syngenite K2Ca(SO4)2·H2O / HSE06 / theoretical band gap: 7.6 eV
Nb4Si (space group R-3) / r2SCAN / density: 7.86 g/cm³ / energy above competing phases: 41 meV/atom / cohesive energy: 6.43 eV/atom / states at Fermi level: 0.83 per eV per atom [expt.: Nb4Si (phase not stated): density 8.01 g/cm³ (pycnometric)]
MgAuInS2 (space group P3m1) / r2SCAN+rVV10 / net magnetic moment: 0.0 μB per atom
CoInSn2 (space group Imma) / r2SCAN / volume: 22 Å³ per atom
titanium monoxide (TiO) (space group Pm-3m) / r2SCAN+U / volume: 11 Å³ per atom [expt.: TiO (Fm-3m): volume 9.11 Å³/atom (diffraction)]
AgCuAl2S4 (space group I-4), (121) facet / r2SCAN / surface energy: 0.7 J/m²
VP2O6 (space group C2/c) / r2SCAN+U / net magnetic moment: 0.0 μB per atom
Mn2VF6 (space group P42/mnm) / r2SCAN+U / shear modulus: 30 GPa / Young's modulus: 82 GPa
VTcO4 (space group I41md) / r2SCAN / density: 5.65 g/cm³ / energy above competing phases: -4 meV/atom / cohesive energy: 5.85 eV/atom
CuIrO2 (space group R-3m) / r2SCAN / net magnetic moment: 0.0 μB per atom
Ti11S2 (space group C2/m) / r2SCAN / volume: 16 Å³ per atom
CaSn3Te4 (space group Pm-3m) / r2SCAN+rVV10 / density: 5.89 g/cm³ / energy above competing phases: 7 meV/atom / cohesive energy: 3.52 eV/atom
MnFe4N5 (space group I4/m) / r2SCAN / largest atomic moment: 3.31 μB / magnetisation: 0.00 T / size of the spin polarisation at Fermi level: 0.00 % / lead of parallel spins over the best other order: -30 meV per magnetic atom
Cr4InGeC2 (space group P63/mmc) / r2SCAN / shear modulus: 83 GPa / Young's modulus: 203 GPa
Na4LiH5 (space group Immm) / r2SCAN / volume: 13 Å³ per atom
CuIr2O5 (space group Pmma) / r2SCAN / largest atomic moment: 0.55 μB / magnetisation: 0.00 T / size of the spin polarisation at Fermi level: 0.00 % / lead of parallel spins over the best other order: -40 meV per magnetic atom
Hf5ZrNb2Mn11 (space group Pm) / r2SCAN / density: 9.48 g/cm³ / energy above competing phases: 33 meV/atom / cohesive energy: 4.65 eV/atom / states at Fermi level: 0.69 per eV per atom
CO2 (space group Pa-3) / r2SCAN+rVV10 / bulk modulus: 13 GPa [expt.: bulk modulus 6.1 GPa (I)]
LaRuBeZn (space group Pmma) / r2SCAN+rVV10 / net magnetic moment: 0.0 μB per atom
CaRuO5 (space group P21/c) / r2SCAN / theoretical least direct gap: 0.37 eV
AlIrO3 (space group P63/mmc) / r2SCAN / volume: 10 Å³ per atom
FeScTaO5 (space group Cc) / r2SCAN+U / formation energy: -3.0 eV per atom
CaY2Po4 (space group P2/m) / HSE06 / theoretical least direct gap: 0.95 eV
Ag2CuPO4 (space group Cc) / r2SCAN+rVV10 / volume: 13 Å³ per atom
BeNiHfS4 (space group R-3m) / r2SCAN+rVV10 / volume: 19 Å³ per atom
Mn2FeGe (space group P4/mmm) / r2SCAN / volume: 13 Å³ per atom
Ni5Fe6TiO16 (space group P2/m) / r2SCAN / largest atomic moment: 3.82 μB / magnetisation: 0.00 T / lead of parallel spins over the best other order: -245 meV per magnetic atom
Cr2Ge (space group P-3m1) / r2SCAN / density: 6.42 g/cm³ / energy above competing phases: 69 meV/atom / cohesive energy: 3.56 eV/atom / states at Fermi level: 0.39 per eV per atom
PaOs3B (space group Pm-3m), (111) facet / r2SCAN / work function: 4.7 eV
MnF3 (space group P212121) / r2SCAN+U / largest atomic moment: 3.28 μB / magnetisation: 0.93 T / lead of parallel spins over the best other order: 6 meV per magnetic atom [expt.: MnF3 (monoclinic, C2/c): ordered moment 4 μB (for Mn, 4.2 K)]
Lu2FeCoC2 (space group Pmmm) / PBEsol / net magnetic moment: 0.0 μB per atom
Zr2MoO7 (space group P21/c) / r2SCAN+rVV10 / theoretical band gap: 2.6 eV